Calculated properties

formula & symmetry & system & method & remark & result & experiment \\
\hline
gas-phase reaction BiCl3 + HF → BiFCl2 + HCl & - & - & transition-state theory on CCSD(T)//PBE0-D3(BJ) & not checked against measurements; the barrier from the reactants' complex may be much higher & log10 of the rate per molecule in s⁻¹ under 100 Pa of the co-reactant (200 °C) -2.2; log10 of the rate per molecule in s⁻¹ under 100 Pa of the co-reactant (300 °C) -1.2; log10 of the rate per molecule in s⁻¹ under 100 Pa of the co-reactant (400 °C) -0.6 & - \\
amorphous SiO2 with 4.1 OH per nm² & - & reaction O-[C4H12NSi]* + Hf(OtBu)4 → O-Hf(OtBu)3* + [C4H12NSi]OtBu (Hf(OtBu)4 = tetrakis(tert-butoxo)hafnium) at a full inhibitor layer of bis(dimethylamino)dimethylsilane (bound by SiMe2(NMe2)2 + H* → SiC4H12N* + C2H7N; 2.1 per nm²), 1.45 nm² cell & r2SCAN+rVV10 & not checked against measurements; crowded by its periodic images; one patch of a glass that a learned potential made; the slab has a lower form & activation barrier (from the adsorbed state) 2.94 eV & - \\
In$_2$O$_3$ with an amorphous structure & - & hydroxyl's O at interstitial H (charge -1; with two electrons trapped on metals) & LAK on r2SCAN geometries & such values missed their lab check; a learned potential made the glass; most sites may ionize in a larger cell; some sites aren't minima in HSE06; most sites include a lasting rearrangement of the glass; most sites are probably less stable than at charge +1 & size of the quadrupole coupling C_Q of ¹⁷O (mean over 16 sites) 5.24 MHz; size of the quadrupole coupling C_Q of ¹⁷O (lowest of 16 sites) 3.71 MHz; size of the quadrupole coupling C_Q of ¹⁷O (highest of 16 sites) 6.80 MHz; scatter (1σ) of the size of the quadrupole coupling C_Q of ¹⁷O (over 16 sites) 0.96 MHz & - \\
the aqueous cleavage of the Si-N bond of Si(NH2)3-N(SiH3)2 (a cluster model of silicon nitride) by HF with H3O⁺ & - & 3 further explicit waters, etchant at 1 mol/L, its parts already together, associative path & ωB97M-V/SMD//B3LYP-D4 & this method missed its lab check & Gibbs energy of the fourth intermediate relative to the separated reactants (adduct, 25 °C) -162.5 kJ/mol; Gibbs energy of the fifth transition state relative to the separated reactants (2 H transfers, 25 °C) -77.7 kJ/mol; Gibbs energy of the fifth intermediate relative to the separated reactants (adduct, 25 °C) -98.0 kJ/mol; Gibbs energy of the sixth transition state relative to the separated reactants (Si-N breaks, 25 °C) -90.6 kJ/mol; Gibbs energy of the product complex relative to the separated reactants (25 °C) -190.9 kJ/mol & - \\
bare Ir(111) surface & - & ordered monolayer of the thiol C8H18S (R-SH → RS* + ½ H2, R = octyl) & r2SCAN+rVV10 on rev-vdW-DF2 geometries & this kind of calculation missed its lab check & packing density with the lowest energy per molecule (out of 3.93, 4.49 and 5.24) 3.93 molecules/nm² & - \\
process HOCl + SiH(SiH$_3$)$_3$ → HCl + Si(OH)(SiH$_3$)$_3$ in the aqueous phase & - & purely implicit solvation in pure water, undissociated molecules at 1 M & r2SCAN-D4/SMD//B3LYP-D4 & checked against only a few measurements & Gibbs energy of reaction at 25 °C -306.1 kJ/mol & - \\
AlRu & Pm$\bar{3}$m & - & r2SCAN & - & formation energy -0.71 eV per atom & formation enthalpy = -124 kJ/mol, or -0.643 eV per atom (give or take 0.017, by direct synthesis calorimetry) \\
AlTi & P4/mmm & freestanding [100]-oriented nanowire, 0.85 nm in diameter,, indices of the four-atom cell, 14 atoms per repeat, as Al7Ti7 & RPBE on rescaled r2SCAN geometries & this method missed its lab check on elements' work functions & work function 3.61 eV & - \\
attack of aqueous HF$_2$⁻ on the SiGe cluster model GeH(GeH$_3$)(SiH$_3$)-GeH$_3$ with cleavage of the Ge–Ge bond & - & 3 extra explicit H2O, [etchant] = 1 M, direct route, no adduct & LC-ωPBE-D3(BJ)/SMD//B3LYP-D4 & this method missed its lab check & Gibbs energy of the reactant complex relative to the separated reactants (25 °C) 30.0 kJ/mol; Gibbs energy of the transition state relative to the separated reactants (Ge-F forms, Ge-Ge breaks and H transfer, 25 °C) 166.7 kJ/mol; Gibbs energy of the product complex relative to the separated reactants (25 °C) 51.8 kJ/mol & - \\
bare TiN(100) surface & - & GaCl3 adsorbed, A = 1.16 nm² per cell & transition-state theory on optB88-vdW//r2SCAN+rVV10 & not checked against measurements; the adsorbed molecule has a nearly broken bond & Arrhenius activation energy of molecular desorption (250 °C) 3.45 eV; log10 of the rate constant of molecular desorption in s⁻¹ (150 °C) -25.0; log10 of the rate constant of molecular desorption in s⁻¹ (250 °C) -17.1; log10 of the rate constant of molecular desorption in s⁻¹ (350 °C) -11.8; log10 of the rate constant of molecular desorption in s⁻¹ (450 °C) -8.0 & - \\
gaseous TiCl3⁻ & - & triplet, anion of: titanium trichloride & r2SCAN-D4//ωB97X-D3(BJ) & the singlet is spin-contaminated, so the true gap is probably about twice this & electronic energy of the singlet relative to the triplet 0.25 eV & - \\
gas-phase reaction AlH2(iPr-amd) → AlH(CH3CH(CH3)NC(CH2)NCH(CH3)CH3) + H2 & - & iPr-amd: N,N'-diisopropylacetamidinate & CCSD(T)//PBE0-D3(BJ) & not checked against measurements & reaction enthalpy at 298 K 156.7 kJ/mol & - \\
the gas-phase ion-pair formation e⁻ + Te(vinyl) → Te⁻ + C2H3⁺ + e⁻ & - & - & B2GP-PLYP-D3(BJ)//ωB97X-D3(BJ) & not checked against measurements & thermochemical threshold energy at 0 K 9.38 eV & - \\
formation of Al(N(CH$_3$)$_2$)2* and N(CH$_3$)$_2$* from Al(N(CH$_3$)$_2$)3* on the CoAl(110) slab with both Al and Co in the terminating layer & - & - & rev-vdW-DF2 & the program warned about an electronic state; the barrier may be far too high, as the path may not begin at the reactant's lowest pose & Al-N distance in the transition state (breaking bond) 2.27 Å; magnitude of the transition state's imaginary frequency (rigid slab) 109 cm-1; net Bader charge on the adsorbate in the transition state -0.04 e; zero-point correction to the forward barrier 0.01 eV & - \\
polar orthorhombic ZrO$_2$ (space group Pca2_1) with 6.25% of the cations replaced by La and 3.12% of the anions replaced by H & - & fully relaxed Zr$_{30}$La$_2$O$_{62}$H$_2$ supercell, one special quasi-random structure & LDA & not checked against measurements & lattice constant a 5.234 Å; lattice constant b 5.045 Å; lattice constant c 5.068 Å & - \\
Ir(H$_2$O)$_6$³⁺ (aq) & - & octahedral, S = 0 & ωB97M-V/SMD//B3LYP-D4 with no outer waters & - & Wiberg bond order from Ir to water 0.39 & - \\
amorphous Si3N4 with 4.3 NH2 and 4.3 NH per nm² & - & reaction N-H* + Hf(OtBu)4 → N-Hf(OtBu)3* + tBuOH (Hf(OtBu)4 = tetrakis(tert-butoxo)hafnium) at a full inhibitor layer of acetic acid (bound by AcOH + NH2* → C2H3O2* + NH3; 4.3 per nm²), 1.16 nm² cell, gas at 10 Pa & transition-state theory on ωB97M-V//r2SCAN+rVV10 & not checked against measurements; crowded by its periodic images; from a constrained structure, not a true saddle; its edge-sharing tetrahedra may be unusually reactive; one patch of a glass that a learned potential made; the slab has a lower form; with estimated vibrations & Arrhenius activation energy of the reaction from the adsorbed state (250 °C) 2.24 eV; log10 of the rate constant of the reaction from the adsorbed state in s⁻¹ (250 °C) -11.5 & - \\
InGaZnO$_4$ (amorphous, quench rate = 3 K/ps) & - & Ga atom (bonded to 5 O; to 4 O without the defect; 2.34 Å from the defect) at interstitial H (charge +1; as a hydroxyl; nearest metals Ga at 2.3 Å, Ga at 2.7 Å, In at 2.8 Å, Zn at 2.9 Å and In at 3.0 Å) & r2SCAN & not checked against measurements; a learned potential made the glass; includes a lasting rearrangement of the glass; without the cell's charged background, about 0.2 eV higher per unit of positive charge; with the core hole its sign may differ & initial-state Ga 1s binding-energy shift (relative to its element's mean in the defect-free film) 0.25 eV; initial-state Ga 1s binding-energy shift (relative to the same atom without the defect) 0.28 eV & - \\
the gas-phase reaction Ti(C5Me5)(OMe)3 + H2O → Ti(C5Me5)(OH)(OMe)2 + MeOH & - & - & r2SCAN-D4//PBE0-D3(BJ) & not checked against measurements; the saddle lies below the separated products; the barrier from the reactants' complex may be much higher & activation enthalpy at 298 K (one step, from separated reactants) 5.6 kJ/mol & - \\
wurtzite Al$_{0.83}$Sc$_{0.17}$N with 2.08% La on the cation sublattice & - & fully relaxed Al$_{39}$Sc$_8$LaN$_{48}$ supercell, one special quasi-random structure & LDA & - & static permittivity perpendicular to c (at fixed strain) 9.43; static permittivity along c (at fixed strain) 11.87 & - \\
polar orthorhombic ZrO$_2$ (space group 29) with cation-site Be at 3.12% and compensating O vacancies on 1.56% of the O sublattice & - & (111) film, 0% biaxial strain, Zr$_{31}$BeO$_{63}$ SQS cell, single domain, axis 1 = long axis, axis 3 ∥ P (fluorite reference) & LDA & not checked against measurements & piezoelectric constant e31 -0.56 C/m²; piezoelectric constant e32 -2.77 C/m²; piezoelectric constant e15 0.46 C/m²; piezoelectric constant e24 0.97 C/m² & - \\
vanadium-for-platinum substitution in an isolated 1T-phase PtSe$_2$ monolayer & - & - & rev-vdW-DF2 & such values missed their lab check & transition level above valence band (+1/0) 0.13 eV; transition level below conduction band (+1/0) 1.18 eV; transition level relative to the vacuum level (+1/0) -5.74 eV; transition level above valence band (0/-1) 1.27 eV; transition level below conduction band (0/-1) 0.03 eV; transition level relative to the vacuum level (0/-1) -4.59 eV & - \\
the gas-phase ion-pair formation e⁻ + SiCl2(OH) → SiCl2⁺ + OH⁻ + e⁻ & - & - & CCSD(T)//ωB97X-D3(BJ) & not checked against measurements & thermochemical threshold energy at 0 K 11.39 eV & - \\
PSG with a cation fraction P/(P + Si) of 1/9 (model Si$_{32}$P$_4$O$_{74}$) & - & one HCl molecule, guest in the most stable position of one cell, its centre 2.96 Å from the nearest atom of the empty glass, nearest guest–host pair H–O at 1.76 Å & PBE0-D3(BJ) on r2SCAN+rVV10 geometries & not checked against measurements; the glass is a bond-switching model; for the intact gas, which may also react with the glass & solution energy (from the free gas, negative if bound) -0.47 eV & - \\
clean Ru(0001) surface & - & reaction HfCl4 → HfCl3* + Cl* at a full inhibitor layer of pivalic acid (bound by tBuCOOH → C5H9O2* + ½ H2; 3.8 per nm²), A = 1.57 nm² per cell & optB88-vdW//r2SCAN+rVV10 & not checked against measurements; the top may be a constrained point on the way into the layer & transition-state energy (relative to the separated reactants) -0.31 eV; shift of the transition-state energy by the inhibitor (inhibited less uninhibited surface, each at its best site) 1.93 eV & - \\
AlMe2Cl adsorbed on hydroxylated wurtzite ZnO(10-10), with 3.0 terminal OH, 3.0 bridging OH and 3.0 H2O per nm² & - & molecular adsorption, coverage 0.75 nm⁻² & r2SCAN+rVV10 & not checked against measurements; counts from the monomer, though the vapour can be largely dimers; a bond of the surface opens & adsorption energy (negative if bound) -2.08 eV & - \\
Al$_2$Cu & I4/mcm & (111) surface, outer planes as cut: Cu2/Al/Al2/Al at depths of 0.0/0.2/0.8/1.4 Å, axes: 6.0 × 6.0 × 4.9 Å & RPBE//rev-vdW-DF2 & not checked against measurements & work function 4.22 eV & - \\
antipolar orthorhombic (Pbca) ZrO2 with Y on 12.5% of the cation sites and compensating vacancies on 3.12% of the O sites, with the dopants clustered on neighbouring sites & - & stress-free, Zr28Y4O62 cell & r2SCAN+rVV10 & not checked against measurements; the polar phase is strongly distorted & energy relative to the polar Pca21 phase -6.2 meV per formula unit & - \\
monoclinic (P21/c) Hf0.5Zr0.5O2 with Sc on 12.5% of the cation sites and compensating vacancies on 3.12% of the O sites & - & stress-free, one quasi-random Hf14Zr14Sc4O62 cell & r2SCAN & not checked against measurements & calculated band gap (counting any defect levels) 3.91 eV & - \\
gaseous BBrI2⁺ & - & doublet, rearranged, cation of: bromodiiodoborane & ωB97X-D3(BJ) & - & harmonic wavenumber (mode 1 of 6 in ascending order) 113 cm-1; harmonic wavenumber (mode 2 of 6 in ascending order) 120 cm-1; harmonic wavenumber (mode 3 of 6 in ascending order) 244 cm-1; harmonic wavenumber (mode 4 of 6 in ascending order) 296 cm-1; harmonic wavenumber (mode 5 of 6 in ascending order) 592 cm-1; harmonic wavenumber (mode 6 of 6 in ascending order) 973 cm-1 & - \\
β-Ga$_2$O$_3$ & C2/m & O vacancy (V$_{O}$), O site in a shell of 3 Ga, mean radius 1.91 Å, charge states +2 and +1 with net moments of 0 μB and 1 μB respectively, the +2 state being metastable & HISS & one charge is never the lowest (negative U); one vibration describes it poorly; the host also self-traps holes; such values missed their lab check & emission width at 0 K (hole capture at charge +1) 0.52 eV & - \\
gaseous IrMeCl3 & - & name: trichloro(methyl)iridium & binary-encounter-Bethe (BEB) theory on Hartree-Fock orbitals with an ωB97M-V threshold & not checked against measurements; Hartree-Fock's electronic state may differ from DFT's & total electron-impact ionization cross section at 70 eV 16.4 Å²; total electron-impact ionization cross section at 100 eV 16.0 Å²; total electron-impact ionization cross section at 200 eV 12.8 Å²; total electron-impact ionization cross section at 500 eV 7.50 Å²; total electron-impact ionization cross section at 1000 eV 4.55 Å² & - \\